First-principles data

| Formula | Symmetry | System | Method | Result | experiment |
|---|---|---|---|---|---|
| BiNaO$_3$ | R3c, rhombohedral | - | PBE | CBM effective mass 0.71 m₀ | - |
| SrPbTi2O6 | P4/mmm | +2.25% biaxial strain in the (001) plane | PBEsol | cell volume per atom 12.3 Å³ per atom | - |
| Ni$_2$PtIrSi$_4$ | Pm, monoclinic | - | PBEsol | E$_f$ -0.68 eV atom⁻¹ | - |
| SnO | Pmn2$_1$, orthorhombic | - | HSE06+D3(BJ) | calculated band gap 2.00 eV | SnO (P4/nmm): band gap 0.7 eV |
| TaSi | Cmmm, orthorhombic | - | PBEsol | cell volume per atom 15.4 Å³ per atom | - |
| VCr$_2$Te$_4$ | C2/m, monoclinic | - | PBEsol | mean density of states in a window of roughly ±0.2 eV centred on E$_F$ 0.602 states/eV per atom; spin polarization ratio near the Fermi energy 28.85 %; highest spin magnetic moment among all atomic sites 2.933 μ_B | - |
| 6H-SiC | P63mc | started as P63mc (form 1) | PBEsol | ΔE relative to P3m1 -0.24 meV/atom | - |
| BiAlNb | Cc, monoclinic | - | PBE | D$_{calc}$ 8.215 g/cm^3; avg. NN distance r$_{NN}$ 2.820 Å; a-axis lattice constant 5.672 Å; b-axis lattice constant 9.831 Å; cell length c 9.904 Å; angle between the a and c axes of the conventional cell 105.6 degrees | - |
| lithium niobite (NbLiO$_2$) | - | +2% (11-20) biaxial strain, out-of-plane dimension fixed | optB88-vdW | CBM effective mass 1.46 m₀ | - |
| CrCa$_3$O$_4$F | I4/mcm, tetragonal | - | PBE+U | highest spin magnetic moment among all atomic sites 2.800 μ_B | - |
| ordered InTe$_{0.25}$Se$_{0.25}$S$_{0.5}$ | P3m1, trigonal | - | HSE06@PBE | calculated minimum vertical band gap 0.832 eV | - |
| Ni | - | - | LDA | net spin moment 0.61 μB per atom | saturation moment per atom 0.6 μB (bulk) |
| VCaAsO$_6$ | Cm, monoclinic | +0.5% (001) biaxial strain | LDA | CBM effective mass 4.41 m₀ | - |
| FeCoMn2 | F-43m | -1% biaxial strain in the (111) plane | MACE-MPA-0 (machine-learned potential) | cell volume per atom 10.9 Å³ per atom | - |
| SrAl2HfO6 | R32 | - | rVV10 | CBM effective mass 0.64 m₀ | - |
| ordered NiGe$_{0.25}$Si$_{0.75}$ | Pm, monoclinic | -1% (001) biaxial strain | PBEsol | first-shell Ge bond distance (max.) 2.692 Å; ε$_⊥$ (normal to the (001) plane) 1.145 % | - |